[PBEsol] tetragonal Fe-Ni-Ga compound Fe5NiGa2 (I4/mmm), under biaxial strain of -1% in the (100) plane (remark: without LO-TO splitting): top optical phonon = 324 cm-1
[PET-OMat-S (machine-learned potential)] ZrRuNiZn (Pmmm) (remark: without LO-TO splitting): top optical phonon = 233 cm-1
[PBEsol] SrWO4 (P2/c) (remark: without LO-TO splitting): top optical phonon = 889 cm-1; vs expt.: SrWO4 (I41/a): highest zone-centre phonon 921 cm⁻¹ (room-temperature Raman scattering)
[MACE-MPA-0 (machine-learned potential)] rhombohedral Na3VS3Se (R3m) (remark: without LO-TO splitting): top optical phonon = 445 cm-1
[PBEsol] tetragonal lithium cadmium aluminum selenide LiCd2AlSe4 (I-4) (remark: without LO-TO splitting): top optical phonon = 369 cm-1
[PET-MAD-S 1.6 (machine-learned potential)] tetragonal V-W-Rh compound VWRh6 (P4/mmm) (remark: without LO-TO splitting): top optical phonon = 241 cm-1
[HSE06] KNaAg2C4N4 (P2/m), at 4 GPa (remark: without LO-TO splitting): top optical phonon = 2265 cm-1
[PBEsol] rhombohedral Hf-V-Cr compound Hf2V3Cr (R-3m) (remark: without LO-TO splitting): top optical phonon = 299 cm-1
[PET-OMat-S (machine-learned potential)] tetragonal Hf-Pd-Ag compound Hf2Pd3Ag (P4mm), uniaxially strained by +0.5% along [001] (remark: without LO-TO splitting): top optical phonon = 176 cm-1
[r2SCAN+rVV10] TiSnPtSe6 (P312) (remark: without LO-TO splitting): top optical phonon = 239 cm-1
[r²SCAN] TaPtGa (F-43m) (remark: without LO-TO splitting): top optical phonon = 201 cm-1
[HSE06] SbFeO3 (Pm) (remark: not the ground state; without LO-TO splitting): top optical phonon = 672 cm-1
[PBEsol] Li2InGaSe4 (I-4), at 1.5 GPa (remark: without LO-TO splitting): top optical phonon = 391 cm-1
[PBEsol] orthorhombic MgZnSSe (Pmm2), at 0.5 gigapascals (remark: without LO-TO splitting): top optical phonon = 348 cm-1
[PBEsol] cubic RhAsSe (P213) (remark: without LO-TO splitting): top optical phonon = 277 cm-1
[PBEsol] trigonal SnGe12Si3 (P3m1), under biaxial strain of -1.5% in the (0001) plane (remark: without LO-TO splitting): top optical phonon = 392 cm-1
[r²SCAN] orthorhombic Al3NP2 (Imm2), at 10 gigapascals (remark: without LO-TO splitting): top optical phonon = 730 cm-1
[PBEsol] Ag3In2GaO6 (C2/m) (remark: without LO-TO splitting): top optical phonon = 618 cm-1
[PBEsol] rhombohedral vanadium ruthenium cobalt silicide VRuCoSi3 (R3m), at 12 gigapascals (remark: without LO-TO splitting): top optical phonon = 408 cm-1
[rVV10] CsScS2 (P63/mmc), -4.5% uniaxial strain along [1-100], other dimensions held (remark: without LO-TO splitting): top optical phonon = 368 cm-1
[PBEsol] Li2SrOsO6 (Fm-3m) (remark: without LO-TO splitting): top optical phonon = 872 cm-1
[r²SCAN] tetragonal hafnium zirconium niobium silicide HfZrNb2Si2 (I4mm) (remark: without LO-TO splitting): top optical phonon = 360 cm-1
[LDA] tetragonal Mg-Pt-Cu compound Mg4PtCu (I422) (remark: without LO-TO splitting): top optical phonon = 303 cm-1
[PBEsol] Cu2InGaTe4 (I-42m), +1.5% biaxial strain in the (001) plane (remark: without LO-TO splitting): top optical phonon = 208 cm-1